Computed values

optB86b-vdW run on ZrN (space group No. 194), started as P-3m1 finished: volume = 12.0 Å³/atom; vs experiment: ZrN (Fm-3m): volume = 11.99 Å³/atom (diffraction)
DFT (PBEsol) run on NiCuIn2 (space group No. 12) finished: volume = 17.3 Å³/atom
DFT (PBEsol) run on W2Mo5 (space group No. 12) finished: volume = 15.5 Å³/atom
DFT-LDA run on SnSi7 (space group No. 215) finished: volume = 21.0 Å³/atom
DFT-LDA run on Si3Sn (space group No. 115), +1.6% biaxial strain in the (001) plane finished: volume = 23.2 Å³/atom
SevenNet-l3i5+D3(BJ) (machine-learned potential) run on In3GaTe2Se2 (space group No. 156), +0.8% uniaxial strain along [11-20] finished: volume = 31.5 Å³/atom
PBE+U run on KAlVO4 (space group No. 8) finished: volume = 16.8 Å³/atom
MACE-MPA-0 (machine-learned potential) run on InCu3O2 (space group Cmme) finished: volume = 15.8 Å³/atom
rev-vdW-DF2 run on TiMo2TaTe8 (space group No. 25) finished: volume = 26.2 Å³/atom
DFT (PBEsol) run on MgCdGeSiO6 (space group No. 146), -1.5% biaxial strain in the (0001) plane finished: volume = 9.9 Å³/atom
DFT (PBE) run on T2-MgAl2C2 (space group P-3m1), +1.2% biaxial strain in the (0001) plane finished: volume = 11.8 Å³/atom; vs experiment: unstrained MgAl2C2 (P-3m1): volume = 11.49 Å³/atom (298 K, diffraction)
DFT-LDA run on GeBiGaS4 (space group No. 160) finished: volume = 20.1 Å³/atom
r2SCAN meta-GGA run on MgZn5O6 (space group No. 156), +1% uniaxial strain along [1-100] finished: volume = 11.9 Å³/atom
PET-MAD-S 1.6 (machine-learned potential) run on Au4C3 (space group No. 166) (remark: doubtful: it relaxed to a cell whose proportions differ from the given one's by over 8%) finished: volume = 15.5 Å³/atom
WC run on rhombohedral Sb (space group R-3m) finished: volume = 30.6 Å³/atom; vs experiment: volume = 29.99 Å³/atom (78 K, diffraction)
MACE-MPA-0 (machine-learned potential) run on Cd3In2SiO8 (space group No. 8), -1% biaxial strain in the (100) plane finished: volume = 13.4 Å³/atom
SevenNet-l3i5 (machine-learned potential) run on MnCoS (space group F-43m) finished: volume = 13.4 Å³/atom
DFT (PBEsol) run on CuPt-ordered InGaSb2 finished: volume = 31.6 Å³/atom
DFT (PBE) run on CrN (space group P-6m2) finished: volume = 8.1 Å³/atom; vs experiment: CrN (Fm-3m): volume = 8.92 Å³/atom (diffraction)
PET-OMAD-S (machine-learned potential) run on tetragonal ZrO2, +1.5% uniaxial strain along [110] finished: volume = 11.2 Å³/atom; vs experiment: unstrained ZrO2 (P42/nmc): volume = 11.13 Å³/atom (diffraction)
DFT (PBEsol) run on As4SeS (space group No. 7) finished: volume = 21.0 Å³/atom
DFT (PBE) run on Pb2ZrNbO6 (space group Pmm2) finished: volume = 14.5 Å³/atom
DFT (PBE) run on TaTiMo2 (space group No. 10) finished: volume = 16.5 Å³/atom
MACE-MPA-0 (machine-learned potential) run on Be2TaVB2 (space group No. 187) finished: volume = 9.2 Å³/atom
MACE-MPA-0 (machine-learned potential) run on SrLaAlO4 (space group No. 107) finished: volume = 12.9 Å³/atom
r2SCAN meta-GGA run on Hf2ZrTiO8 (space group No. 21) finished: volume = 13.4 Å³/atom
DFT (PBEsol) run on β-MoSi2 (space group No. 180) finished: volume = 13.2 Å³/atom; vs experiment: MoSi2 (I4/mmm): volume = 13.42 Å³/atom (diffraction)
DFT (PBEsol) run on SrAl2HfO6 (space group No. 155) finished: volume = 10.1 Å³/atom
DFT (PBE) run on PdNiSi2 (space group Pmn21) finished: volume = 13.7 Å³/atom
DFT (PBEsol) run on NaBaCeNbO6 (space group F-43m) finished: volume = 14.8 Å³/atom
DFT (PBEsol) run on CuAlW2O8 (space group P2) finished: volume = 10.4 Å³/atom
DFT (PBE) run on YScInN3 (space group No. 44) finished: volume = 13.1 Å³/atom